Measurements on unstrained Sb (R-3m) find a volume of 30.14 Å³/atom (diffraction). CHGNet 0.3.0 (machine-learned potential) gives rhombohedral Sb (R$\bar{3}$m, #166) (biaxial ε$_∥$ = +1%, (0001) plane) a mean atomic volume of 30.4 Å3/atom.
PBEsol gives CuNi$_2$Zn$_3$ (P4/mmm, #123) a length of lattice vector a of 2.672 Å, a lattice constant c of 9.907 Å, a ρ of 8.854 g/cm^3, an average nearest-neighbour interatomic distance of 2.495 Å, a d$_{min}$(Cu–first shell) of 2.567 Å and a longest Cu bond length in the first coordination shell of 2.672 Å.
LDA predicts that tetragonal Bi$_2$Pd has a DOS within ~0.2 eV of E$_F$ of 0.410 states/eV per atom and an average Fermi velocity of 8.992 10⁵ m/s.
PBE predicts that LaYV2O6 (P-3m1) (no spin) has a DOS within ~0.2 eV of E$_F$ of 1.197 states/eV per atom.
PBE predicts that F$_2$LuSe$_2$Y (R$\bar{3}$m, #166) (biaxial ε$_∥$ = +1.6%, (0001) plane) has a calculated bandgap energy of 1.97 eV.
r2SCAN predicts that calcite CCaO$_3$ has a calculated smallest direct gap of 5.828 eV.
LDA gives a two-dimensional (2D) nanosheet of Se$_2$Ti (under an in-plane biaxial strain of +3%) an electron work function of 5.61 eV.
PET-MAD-S 1.6 (machine-learned potential) gives a two-dimensional (2D) nanosheet of S$_2$Ta (remark: without LO-TO splitting) a top zone-centre optical mode of 363 cm-1.
rSCAN gives IrPtW$_2$ (Pmm2, #25) a DOS within ~0.2 eV of E$_F$ of 0.459 states/eV per atom and an average Fermi velocity of 5.778 10⁵ m/s.
MACE-MPA-0 (machine-learned potential) gives GaZr$_2$ (I4/mcm, #140) a lowest optical-branch frequency at the BZ center (negative for an imaginary mode) of 73.51 cm-1.
PBE+U predicts that F$_3$LiTa (R$\bar{3}$, #148) (remark: doubtful) has a reciprocal of the direction-averaged inverse hole effective mass of 0.216 m0.
PBEsol predicts that a two-dimensional (2D) nanosheet of ClGePSn (under an in-plane biaxial strain of +1.5%) (remark: doubtful: the k-points may have missed a band edge, or a crossing of bands) has a m$_e$* of 0.55 m0.
PBE predicts that CdS$_3$SeZn$_3$ (Cm, #8) has a length of lattice vector a of 14.78 Å, a cell length b of 3.970 Å, a lattice constant c of 6.908 Å, a ρ of 4.480 g/cm^3, an average nearest-neighbour interatomic distance of 2.393 Å and a cell angle beta (conventional cell) of 117.8 deg.
LDA gives fluorite-type CoSi$_2$ (Fm$\bar{3}$m, #225) (biaxial ε$_∥$ = +1.6%, (001) plane) a DOS within ~0.2 eV of E$_F$ of 0.341 states/eV per atom, an average Fermi velocity of 7.446 10⁵ m/s, an E$_{strain}$ of 4.750 meV per atom and a mean in-plane stress σ$_∥$ (positive = tensile) of 3.843 GPa.
LDA gives AlIn$_5$N$_6$ (P31m, #157) (remark: doubtful: it includes the strain energy of another functional's geometry) a formation energy from the elements of -0.45 eV per atom.
PBE predicts that MnTe$_3$Zn$_2$ (Cm, #8) (+1.6% uniaxial deformation along [100]) has a length of lattice vector a of 7.607 Å, a cell length b of 13.21 Å, a lattice constant c of 4.437 Å, a ρ of 5.210 g/cm^3, an average nearest-neighbour interatomic distance of 2.684 Å and a d$_{min}$(Te–first shell) of 2.677 Å.
SevenNet-0 (machine-learned potential) gives Co$_3$Fe$_2$Ni$_2$Pt$_7$ (P4mm, #99) an elastic tensor component C$_{44}$ of 73.84 GPa, a Poisson's ratio from the Hill-averaged bulk and shear moduli of 0.365, a polycrystalline P-wave velocity of 4.324 km s⁻¹, a polycrystalline transverse sound velocity of 1.991 km s⁻¹ and a θ$_D$^el of 280.2 K.
r2SCAN gives GaInSeTe (Ima2, #46) (biaxial ε$_∥$ = -3.6%, (001) plane) a mean atomic volume of 28.4 Å3/atom.
PBE gives CrErSi$_3$ (P6$_3$/mmc, #194) a length of lattice vector a of 5.831 Å and a lattice constant c of 5.523 Å.
PBE predicts that Ni$_3$PtSi$_4$ (P2$_1$, #4) (+4.5% uniaxial deformation along [001]) has a length of lattice vector a of 5.229 Å, a cell length b of 5.665 Å, a lattice constant c of 7.108 Å, a ρ of 7.627 g/cm^3, an average nearest-neighbour interatomic distance of 2.326 Å and a d$_{min}$(Si–first shell) of 2.274 Å.
r2SCAN+rVV10 gives MoO$_3$-II (P2$_1$/m, #11) (+0.8% uniaxial deformation along [010]) a lowest optical-branch frequency at the BZ center (negative for an imaginary mode) of 100.3 cm-1.
SCAN gives Co$_3$Fe (Pmmm, #47) a magnetic moment per atom of 2.00 μ_B/atom.
PBE gives InGaN2 (P3m1) a Hill-averaged shear modulus G$_H$ of 69.45 GPa, a polycrystalline Young's modulus (Hill) of 178.6 GPa, an elastic tensor component C$_{11}$ of 231.5 GPa, an elastic tensor component C$_{12}$ of 93.09 GPa and an elastic tensor component C$_{13}$ of 79.41 GPa.
When unstrained NiSi2 (Fm-3m) is measured, the volume is 13.17 Å³/atom (diffraction). PET-MAD-S 1.6 (machine-learned potential) predicts that NiSi2 (Fm-3m) (+1% biaxial strain in the (001) plane) has a mean atomic volume of 13.0 Å3/atom.
rev-vdW-DF2 gives CrVAs2Cl2 (P-6m2) (-1% uniaxial strain along [11-20]) (remark: doubtful) a lattice constant c of 26.55 Å, a ρ of 5.023 g/cm^3, an average nearest-neighbour interatomic distance of 2.424 Å, a d$_{min}$(Cl–first shell) of 2.303 Å, a longest Cl bond length in the first coordination shell of 2.394 Å and an average strain perpendicular to the loading direction of 0.339 %.
AM05 predicts that Al$_3$Sb$_3$Zr$_{10}$ (P$\bar{6}$2m, #189) (biaxial ε$_∥$ = -1.2%, (0001) plane) has a DOS within ~0.4 eV of E$_F$ of 0.644 states/eV per atom.
PBEsol predicts that a two-dimensional (2D) nanosheet of CrPSe$_4$ has a CBM depth below vacuum of 5.08 eV.
rVV10 gives Bi$_4$GeS$_8$Sn (C2/m, #12) a bulk modulus B$_0$ of 41 GPa.
LDA predicts that C$_7$Hf$_5$Zr$_2$ (C2/m, #12) has a calculated bandgap energy of 0.00 eV.
In experiments on unstrained Li6O6Te (R-3), the volume is 9.70 Å³/atom (diffraction). PET-OMAD-S (machine-learned potential) gives Li$_6$O$_6$Te (R$\bar{3}$, #148) (biaxial ε$_∥$ = +2.4%, (0001) plane) a mean atomic volume of 10.4 Å3/atom.
HSEsol gives GaInMgO$_4$ (R3m, #160) a calculated smallest direct gap of 3.502 eV.
HSE06@PBE predicts that CdMgSSe (Cm, #8) has a calculated bandgap energy of 2.53 eV.